Calculated properties

* 4H-SiC [P63mc], -1.6% biaxial strain in the (11-20) plane: PBE+rVV10L (remark: doubtful: the result may have an error that comes from the set-up or the analysis) electron effective mass m* 0.35 m0; vs lab value: unstrained SiC (4H, P63mc): electron mass 0.4 m_e (per valley with 3 valleys, used for Richardson constant on (0001))
* trigonal CdZn5S6 [#156], external pressure of 1.5 GPa: DFT (r2SCAN) V/N 20.1 Å^3/atom
* hexagonal CdS [#186], external pressure of 0.5 GPa: DFT (PBE) lattice parameter a 4.188 Å, length of lattice vector c 13.65 Å, D_calc 4.628 g/cm3, average nearest-neighbour interatomic distance 2.562 Å, shortest bond length from S to its first coordination sphere 2.561 Å, distance from S to its farthest first-shell neighbor 2.565 Å; vs lab value: CdS (greenockite, hexagonal, P63mc) at ambient pressure: density 4.82 g/cm³
* PtRu2Ni [P-6m2]: DFT (r2SCAN) V/N 13.4 Å^3/atom
* orthorhombic Sr2YTaO6 [#38], fixed Sr2ScTaO6 cell: DFT (PBEsol) (remark: doubtful) hole effective mass (harmonic mean over directions) 0.708 m0
* monoclinic Tl2ZnHfS4 [#12]: DFT (PBE) hole effective mass (harmonic mean over directions) 0.601 m0
* AgCu7O4 [C2/m], +4.5% biaxial strain in the (001) plane: DFT (PBE) total energy per atom referenced to zero strain 4.109 meV/atom, average in-plane stress (tensile positive) 0.960 GPa
* MgHf2O5 [Cmcm]: DFT (LDA) computed lowest direct band-gap energy E_dir 4.778 eV
* Cd2P2O7 [C2/m]: PET-MAD-S 1.6 (machine-learned potential) V/N 12.5 Å^3/atom; vs lab value: Cd2P2O7 (P-1): volume 12.12 Å³/atom (292 K, diffraction)
* KBiZr2O6 [P4/mmm]: DFT (PBE) formation energy per atom -2.54 eV atom⁻¹
* monoclinic ordered Sn2CdSe1.5Te1.5 [#10], external pressure of 4 GPa: DFT (LDA) V/N 25.3 Å^3/atom
* Ta3SbO10 [Pm], +0.75% uniaxial strain along [010]: HSE06@PBE computed bandgap energy 2.52 eV
* rhombohedral ScCl [#166], fixed YCl cell: r2SCAN+D3(BJ) computed bandgap energy 0.00 eV
* NiAs-type CrSb [P63/mmc], at 15 GPa: DFT (PBEsol) D(E) averaged from about 0.2 eV below to about 0.2 eV above E_F 0.589 states/eV per atom, degree of spin polarisation around E_F 19.75 %, highest spin moment of any atom 2.171 Bohr magnetons; vs lab value: CrSb (B8_1 (NiAs type), P63/mmc) at ambient pressure: ordered moment 2.7 μB (for Cr, given as 2S, below Neel point, neutron diffraction)
* B2 AgZn, +1% [111] uniaxial strain: DFT (PBE) V/N 16.2 Å^3/atom; vs lab value: unstrained AgZn (Pm-3m): volume 15.72 Å³/atom (diffraction)
* magnesite (MgCO3): DFT (PBE) V/N 9.6 Å^3/atom; vs lab value: volume 9.31 Å³/atom (diffraction)
* BiSbS3, 2D sheet: HSE06@PBE computed bandgap energy 1.96 eV
* tetragonal PdPtGe2 [#99], starting from the P4mm structure: DFT (PBE) electronic DOS g(E_F) 0.161 states/eV per atom, average Fermi velocity 9.495 10⁵ m/s
* SnMoTe4, 2D sheet: DFT (PBEsol) WF 4.88 eV
* monoclinic ordered Si2Ge0.5Sn0.5C [#6], +4.5% equibiaxial strain in (100): GFN1-xTB (tight binding) D(E) averaged from about 0.2 eV below to about 0.2 eV above E_F 0.243 states/eV per atom, total energy per atom referenced to zero strain 28.84 meV/atom, average in-plane stress (tensile positive) 5.683 GPa
* tetragonal PdNi9Al2 [#123], -1% equibiaxial strain in (001): DFT (PBE) D(E) averaged from about 0.4 eV below to about 0.4 eV above E_F 1.124 states/eV per atom, degree of spin polarisation around E_F -32.09 %, highest spin moment of any atom 0.476 Bohr magnetons, total energy per atom referenced to zero strain 1.645 meV/atom, average in-plane stress (tensile positive) -2.194 GPa
* orthorhombic IrCu2Al3 [#65], +1.2% equibiaxial strain in (001): PET-OMAD-S (machine-learned potential) V/N 13.2 Å^3/atom
* FeMo7 [Im-3m]: SevenNet-0 (machine-learned potential) bulk elastic modulus 247 GPa
* orthorhombic Ba2SrHf3O9 [#65]: DFT (r2SCAN) (remark: doubtful) hole effective mass (harmonic mean over directions) 1.269 m0
* Zn3HgSeTe3 [R3m]: PET-OMat-S (machine-learned potential) G_H 18.44 GPa, Hill-averaged Young's modulus 48.13 GPa, elastic tensor component C11 68.21 GPa, elastic tensor component C12 27.66 GPa, elastic tensor component C13 24.55 GPa, elastic tensor component C33 79.98 GPa
* trigonal ordered In0.5Al0.5N [#156], +2.4% shear deformation between [1-100] and [0001]: HSE06@PBE computed bandgap energy 1.23 eV; vs lab value: In0.5Al0.5N (alloy, wurtzite, P63mc): optical gap 2.56 eV (film, sputtered on sapphire, degenerate n-type 10^20-10^21 cm-3, Burstein-Moss shifted)
* NaLiS2 [P3m1], -1.5% biaxial strain in the (0001) plane: WC computed bandgap energy 1.00 eV
* trigonal PtPdSi [#156]: DFT (PBE) V/N 15.6 Å^3/atom
* BaMgBiCl [P4/nmm]: DFT (PBEsol) formation energy per atom -1.10 eV atom⁻¹
* monoclinic Co6Pd [#12]: DFT (PBEsol) V/N 11.1 Å^3/atom
* tetragonal ordered Hf0.25Zr0.75O2 [#115], (110) plane strained biaxially by +1.6%, remaining dimensions unchanged: DFT (PBE) computed bandgap energy 4.16 eV
* orthorhombic Al3SbAs2 [#44]: DFT (LDA) computed bandgap energy 1.00 eV